formula & space group & system & theory & remark & result & measured \\
\hline
orthorhombic ZrTaNb$_2$N$_4$ & Pmm2 & +2.4% (001) biaxial strain & GGA-PBEsol & - & density of states N(E) averaged over approximately E$_F$ ± 0.2 eV 0.369 states/eV per atom; ΔE vs. the undeformed cell 23.61 meV/atom; avg. in-plane stress (+ = tension) 14.38 GPa & - \\
cubic perovskite SrCoO$_3$ & - & - & GGA-PBEsol & - & density of states N(E) averaged over approximately E$_F$ ± 0.2 eV 0.666 states/eV per atom; spin polarization ratio near the Fermi energy -75.35 %; maximum spin magnetic moment on a single atom 1.836 μ_B & ordered moment 2.1 μB (cubic perovskite, polycrystal, for Co, electrochemical synthesis) \\
monoclinic SnGe$_7$ & Cm & under 0.5 GPa pressure & GFN1-xTB (tight binding) & - & density of states N(E) averaged over approximately E$_F$ ± 0.2 eV 0.025 states/eV per atom & - \\
rhombohedral AlB$_3$N$_2$As$_2$ & R3m & - & LAK & - & density of states N(E) averaged over approximately E$_F$ ± 0.2 eV 0.018 states/eV per atom & - \\
β-Ti & - & under 6 GPa pressure & GGA-PBEsol & - & density of states N(E) averaged over approximately E$_F$ ± 0.2 eV 2.013 states/eV per atom; average Fermi velocity 3.273 10⁵ m/s & - \\
Sc2TiAlO6 & P4/mmm & - & r²SCAN & - & density of states N(E) averaged over approximately E$_F$ ± 0.2 eV 0.447 states/eV per atom & - \\
orthorhombic PbHgSSe & Pmm2 & - & DFT-LDA & - & density of states N(E) averaged over approximately E$_F$ ± 0.2 eV 0.192 states/eV per atom; average Fermi velocity 6.437 10⁵ m/s & - \\
cubic Sc$_3$TiN$_4$ & Pm-3m & - & r²SCAN & doubtful & density of states N(E) averaged over approximately E$_F$ ± 0.2 eV 0.161 states/eV per atom & - \\
monoclinic HfCoIr$_2$Si$_4$ & Pm & -3% (001) biaxial strain & GGA-PBEsol & - & density of states N(E) averaged over approximately E$_F$ ± 0.2 eV 0.384 states/eV per atom; ΔE vs. the undeformed cell 28.29 meV/atom; avg. in-plane stress (+ = tension) -10.68 GPa & - \\
orthorhombic Hf$_2$CN & Pmmn & -0.8% (100) biaxial strain & GGA-PBE & - & density of states N(E) averaged over approximately E$_F$ ± 0.2 eV 0.192 states/eV per atom; ΔE vs. the undeformed cell 3.053 meV/atom; avg. in-plane stress (+ = tension) -4.719 GPa & - \\
rhombohedral Mg$_2$Ni$_3$P & R-3m & uniaxial [0001] strain of +1.5%, laterally clamped & GGA-PBE & - & density of states N(E) averaged over approximately E$_F$ ± 0.2 eV 0.528 states/eV per atom; ΔE vs. the undeformed cell 2.291 meV/atom; σ (uniaxial, tension positive) 3.890 GPa & - \\
Au & - & - & GGA-PBE & - & density of states N(E) averaged over approximately E$_F$ ± 0.2 eV 0.281 states/eV per atom; average Fermi velocity 13.48 10⁵ m/s; shear modulus (VRH average) 20.72 GPa; polycrystalline Young's modulus (Hill) 59.35 GPa; elastic modulus C$_{11}$ 162.1 GPa; elastic modulus C$_{12}$ 138.5 GPa & shear modulus 27.8 GPa (298 K), Young's modulus 74.5 GPa (polycrystal, cast), C11 190 GPa, C12 164.5 GPa (single crystal) \\
tetragonal Nb$_4$CN$_2$ & I4/mmm & - & WC & - & density of states N(E) averaged over approximately E$_F$ ± 0.2 eV 0.472 states/eV per atom & - \\
Si4GeC3 & P-43m & -0.5% uniaxial strain along [111] & optB86b-vdW & doubtful & density of states N(E) averaged over approximately E$_F$ ± 0.2 eV 0.113 states/eV per atom & - \\
tetragonal CSi$_5$ & I-4m2 & - & GGA-PBEsol & - & density of states N(E) averaged over approximately E$_F$ ± 0.2 eV 0.065 states/eV per atom & - \\
trigonal TaNbVN$_3$ & P3m1 & uniaxial [0001] strain of +3%, laterally clamped & revPBE & doubtful & density of states N(E) averaged over approximately E$_F$ ± 0.2 eV 0.089 states/eV per atom & - \\
hexagonal SnGe & P6$_3$mc & - & MS2 & doubtful & density of states N(E) averaged over approximately E$_F$ ± 0.2 eV 0.023 states/eV per atom & - \\
orthorhombic WMo$_2$ & Fmmm & -1% [001] uniaxial strain & r²SCAN & - & density of states N(E) averaged over approximately E$_F$ ± 0.2 eV 0.483 states/eV per atom; average Fermi velocity 8.206 10⁵ m/s & - \\
AgAu3 & Pm-3m & on the lattice of CuAu3 & WC & doubtful & density of states N(E) averaged over approximately E$_F$ ± 0.2 eV 0.243 states/eV per atom & - \\
tetragonal LaRh$_2$As$_2$ & P4/nmm & +0.75% (001) biaxial strain & DFT-LDA & - & density of states N(E) averaged over approximately E$_F$ ± 0.2 eV 0.728 states/eV per atom & - \\
rhombohedral InAlNAs & R3m & with the lattice vectors of InGaNAs & GGA-PBE & - & density of states N(E) averaged over approximately E$_F$ ± 0.2 eV 0.101 states/eV per atom & - \\
orthorhombic GeTaCSn & Pmm2 & under 4.5 GPa pressure & GGA-PBEsol & - & density of states N(E) averaged over approximately E$_F$ ± 0.2 eV 0.472 states/eV per atom; average Fermi velocity 4.832 10⁵ m/s & - \\
VNbC2 & R-3m & - & LAK & - & density of states N(E) averaged over approximately E$_F$ ± 0.2 eV 0.485 states/eV per atom & - \\
hexagonal TaP & P6$_3$/mmc & - & GGA-PBEsol & - & density of states N(E) averaged over approximately E$_F$ ± 0.2 eV 0.341 states/eV per atom; average Fermi velocity 3.844 10⁵ m/s & - \\
PdNiGe2 & Pmn21 & -3.6% biaxial strain in the (001) plane & GGA-PBEsol & - & density of states N(E) averaged over approximately E$_F$ ± 0.2 eV 0.343 states/eV per atom; ΔE vs. the undeformed cell 25.33 meV/atom; avg. in-plane stress (+ = tension) -7.726 GPa & - \\
MnNiSe2 & P-3m1 & at 2.5 GPa & GGA-PBEsol & - & density of states N(E) averaged over approximately E$_F$ ± 0.2 eV 0.498 states/eV per atom; average Fermi velocity 3.628 10⁵ m/s; spin polarization ratio near the Fermi energy 20.17 %; maximum spin magnetic moment on a single atom 3.252 μ_B & - \\
monoclinic KFeSSe & Cc & +3.6% (001) biaxial strain & GGA-PBEsol & not the ground state & density of states N(E) averaged over approximately E$_F$ ± 0.2 eV 0.484 states/eV per atom; spin polarization ratio near the Fermi energy 44.87 %; maximum spin magnetic moment on a single atom 2.270 μ_B; ΔE vs. the undeformed cell 7.731 meV/atom; avg. in-plane stress (+ = tension) 1.284 GPa & - \\
InVO2Se2 & P-6m2 & - & DFT-LDA & doubtful & density of states N(E) averaged over approximately E$_F$ ± 0.2 eV 0.513 states/eV per atom & - \\
CuInO2 & P-6m2 & on the lattice of CuScO2 & GGA-PBEsol & - & density of states N(E) averaged over approximately E$_F$ ± 0.2 eV 0.466 states/eV per atom; average Fermi velocity 2.551 10⁵ m/s; maximum spin magnetic moment on a single atom 0.000 μ_B & - \\
AgSiF6 & P-1 & - & PW91 & - & density of states N(E) averaged over approximately E$_F$ ± 0.2 eV 0.673 states/eV per atom & - \\
orthorhombic FePt$_2$Ni & Pmmm & +2.4% [001] uniaxial strain & GGA-PBE & - & density of states N(E) averaged over approximately E$_F$ ± 0.2 eV 1.012 states/eV per atom; average Fermi velocity 3.183 10⁵ m/s; spin polarization ratio near the Fermi energy -43.80 %; maximum spin magnetic moment on a single atom 3.076 μ_B & - \\
tetragonal La$_2$TiFeO$_6$ & P4/mmm & - & GGA-PBEsol & - & density of states N(E) averaged over approximately E$_F$ ± 0.2 eV 0.310 states/eV per atom; spin polarization ratio near the Fermi energy -41.20 %; maximum spin magnetic moment on a single atom 3.004 μ_B & - \\